Computed values

melilite-type Sr2CdGe2OS6 (on the r2SCAN structure) was studied in HSE06 with spin-orbit coupling, where its calculated direct gap E_g^dir equals 3.62 eV. Experimentally, it has a band gap of 3.13 eV (tetragonal).
hexagonal perovskite Ba5Nb4O15 (on the r2SCAN structure) was studied in DD-RSH-CAM with spin-orbit coupling, where its calculated direct gap E_g^dir equals 5.16 eV. Experimentally, it has a smallest direct gap of 3.9 eV (powder, diffuse reflectance).